Li1 Nb5 O8 (space group P21/c, #14) by DFT-r2SCAN → formation energy from the elements -2.47 eV atom⁻¹
Cu1 In1 S2 (space group Pna21, #33) by DFT-HSE06 → formation energy from the elements -0.63 eV atom⁻¹ [expt.: Cu1 In1 S2 (I-42d): formation enthalpy = -222 kJ/mol (give or take 0.034, from 902 to 1,110 K, by Knudsen-cell mass spectrometry)]
Ta4Se9 (space group R3m) by r2SCAN+rVV10 → formation energy from the elements -0.76 eV atom⁻¹
Na1 O2 Zr2 (space group R-3m, #166) by DFT-r2SCAN → formation energy from the elements -2.19 eV atom⁻¹
LiCr2N3 (space group P-3m1) by DFT-r2SCAN → formation energy from the elements -0.65 eV atom⁻¹
Bi1 La1 Sr4 Te4 (space group I4/m, #87) by r2SCAN+rVV10 → formation energy from the elements -1.85 eV atom⁻¹
Cu1 K2 Sb1 (space group Cmcm, #63) by DFT-HSE06 → formation energy from the elements -0.41 eV atom⁻¹
Ir8 K1 O48 Sr15 Ta8 (space group R3, #146) by DFT-r2SCAN → formation energy from the elements -2.64 eV atom⁻¹
Ni6 Sb1 Sn1 (space group Pmm2, #25) by DFT-r2SCAN → formation energy from the elements -0.10 eV atom⁻¹
F3 Hg1 Tl1 (space group Pnma, #62) by DFT-HSE06 → formation energy from the elements -1.62 eV atom⁻¹
Fe5 Pd1 (space group P6/mmm, #191) by DFT-r2SCAN → formation energy from the elements 0.35 eV atom⁻¹
Ba1 Pd1 Se1 (space group Cmcm, #63) by DFT-r2SCAN → formation energy from the elements -1.38 eV atom⁻¹
Br2 Cl1 La1 (space group P21/m, #11) by r2SCAN+rVV10 → formation energy from the elements -2.49 eV atom⁻¹
Sc37Si30S7 (space group Cmmm) by DFT-r2SCAN → formation energy from the elements -1.11 eV atom⁻¹
Mn3 Si5 (space group P-4n2, #118) by DFT-r2SCAN → formation energy from the elements -0.21 eV atom⁻¹
Ac1 Ge2 Ru2 (space group I4/mmm, #139) by DFT-r2SCAN → formation energy from the elements -0.70 eV atom⁻¹
Bi6 Ca4 O13 (space group Amm2, #38) by DFT-r2SCAN → formation energy from the elements -1.99 eV atom⁻¹
Ag2ZnSiTe4 (space group I-42m) by r2SCAN+rVV10 → formation energy from the elements -0.16 eV atom⁻¹
Cu6 P2 S3 Se5 (space group Pm, #6) by DFT-r2SCAN → formation energy from the elements -0.27 eV atom⁻¹
Sr5Rh16O32 (space group P2/m) by DFT-r2SCAN → formation energy from the elements -1.38 eV atom⁻¹
ZrIrAl5 (space group P4/mmm) by DFT-r2SCAN → formation energy from the elements -0.69 eV atom⁻¹
Ge1 O6 Sr2 Ti1 (space group Fm-3m, #225) by HSEsol → formation energy from the elements -2.93 eV atom⁻¹
Na2LiGe3Se2S4 (space group P-1) by DFT-HSE06 → formation energy from the elements -0.78 eV atom⁻¹
Si2 Th1 Y1 (space group C2/c, #15) by DFT-r2SCAN → formation energy from the elements -0.77 eV atom⁻¹
K1 Sb1 Te2 (space group R-3m, #166) by DFT-r2SCAN → formation energy from the elements -0.62 eV atom⁻¹
Cs4 N8 Ta3 V1 (space group P-4, #81) by DFT-r2SCAN → formation energy from the elements -1.08 eV atom⁻¹
ScCo2Zn (space group Fm-3m) by DFT-r2SCAN → formation energy from the elements -0.08 eV atom⁻¹
Cr1 Fe1 O6 Te1 (space group P42nm, #102) by r2SCAN+U → formation energy from the elements -1.71 eV atom⁻¹
As1 Ba4 La1 S16 Sr12 (space group P-1, #2) by r2SCAN+rVV10 → formation energy from the elements -2.42 eV atom⁻¹
B1 Ru2 (space group P63/mmc, #194) by DFT-r2SCAN → formation energy from the elements -0.18 eV atom⁻¹
CsRb3V4F12 (space group P63/mmc) by DFT-HSE06 → formation energy from the elements -3.09 eV atom⁻¹
Be4 O7 Sn1 Sr1 (space group P63mc, #186) by r2SCAN+rVV10 → formation energy from the elements -2.88 eV atom⁻¹